DFT results

compound, symmetry, case, theory, remark, theoretical electronic band gap [eV], measured
CuAu-ordered Al0.5Ga0.5As, -, -, GW (G0W0 from PBEsol), -, 1.55, -
GeSb2Se2Te2, R3m, "isolated sheet, thickness 1 layer", HSE, -, 0.88, -
(11-20) AuPt surface, P-6m2, 7.0-Å-thick slab, WC, -, 0.00, "bulk Au0.5Pt0.5 (alloy): band gap 0 eV (metallic, no gap)"
tantalum diphosphide (TaP2), C2/m, "(100) facet, 7.7-Å-thick slab", DFT-LDA, -, 0.00, -
(110) thortveitite-type indium germanate surface, C2/m, 5.3-Å-thick slab, HSE06@PBE, -, 3.22, bulk In2Ge2O7 (C2/m): band gap 4.43 eV
wurtzite Si0.5Ge0.5, P63mc, -, HSE06@PBE, -, 0.97, "Si0.5Ge0.5 (alloy, amorphous): optical gap 1.43 eV (film, hydrogenated a-Si,Ge:H, about 50 at.% Ge, magnetron sputtered, Tauc plot)"
ordered Si0.5Sn0.25Ge0.25, P-4m2, -, WC, doubtful: the gap is so narrow that the bands may be crossed or inverted, 0.02, -
Co4Sb3AsS4, R3, -, GGA-PBE, -, 0.51, -
SnSSe, P2/m, -, PBE0, -, 2.07, "SnSSe (alloy, P-3m1): band gap 1.59 eV (nanostructure, diffuse reflectance)"
Al2Cl3F3, Fmmm, -, HSE06@PBE, -, 3.78, -
zirconium oxide (ZrO2), -, "film, in (010) orientation,, roughly 10 angstroms thick", HSE06@PBE, -, 5.02, -
(001) rock salt vanadium monocarbide surface, Fm-3m, 6.2-Å-thick slab, GGA-PBEsol, -, 0.00, "bulk VC (NaCl type, Fm-3m): band gap 0 eV (a metal, no gap)"
pyrochlore La2Ti2O7, Fd-3m, -, r²SCAN, -, 3.33, La2Ti2O7 (P21): optical gap 4.0 eV
hcp Hf, P63/mmc, "(10-10) surface, 5.5 Å film", revPBE, -, 0.00, "bulk Hf (P63/mmc): band gap 0 eV (a metal, no gap)"
(11-20) wurtzite indium(III) antimonide surface, -, 4.6-Å-thick slab, revTPSS, -, 1.45, "bulk InSb (sphalerite, F-43m): band gap 0.17 eV (300 K, direct)"
(11-20) Al2GaP3 surface, P3m1, 3.9-Å-thick slab, AM05, -, 2.14, -
(010) N3Sc2Y surface, Immm, 4.7-Å-thick slab, GLLB-SC, -, 1.99, -
Al3InN6Sc2, P31m, -, DFT-LDA, -, 2.66, -
NiAl6, R-3m, -, GGA-PBEsol, -, 0.00, -
Al3Pt2, P-3m1, -, GGA-PBEsol, -, 0.00, -
(100) BrCu3I2 surface, Imm2, 8.5-Å-thick slab, HSE, -, 2.95, -
(110) ordered Mg0.75Zn0.25O surface, P4/mmm, 8.5-Å-thick slab, r²SCAN, -, 3.03, -
T2-phase sodium niobium oxide, -, -, DFT-LDA, -, 1.59, NaNbO3 (Pbcm): band gap 3.4 eV (approximate typical value)
(11-20) CdHg2Se3 surface, P3m1, 8.7-Å-thick slab, HSE, -, 1.55, -
ordered GeS0.5Se0.5, P21/m, "isolated sheet, thickness 1 layer", rev-vdW-DF2, -, 1.31, "bulk GeS0.5Se0.5 (alloy, Pnma): band gap 1.28 eV (optical absorption)"
(0001) hexagonal germanium oxide surface, -, 9.6-Å-thick slab, DFT-LDA, -, 3.31, "bulk GeO2 (hexagonal, quartz type, P3121): band gap 6.6 eV"
CdH2O2, P-3m1, -, DFT-LDA, -, 1.54, "CdH2O2 (P-3m1): band gap 4.45 eV (nanostructure, 40 nm, optical absorption)"
In2N4ScY, Pmm2, -, DFT-LDA, -, 1.59, -
Ba2HfO6Zr, P4/mmm, -, HSE, -, 4.92, -
zinc-blende CdS, F-43m, "(110) surface, 6.3 Å film", HSE06@PBE, -, 2.60, "bulk CdS (zincblende, F-43m): band gap 2.4 eV (300 K, direct)"
(010) HfPtSi surface, Pnma, 7.7-Å-thick slab, revPBE, -, 0.00, -
SSe2Sn4Te, Pmmm, -, LAK, -, 0.00, -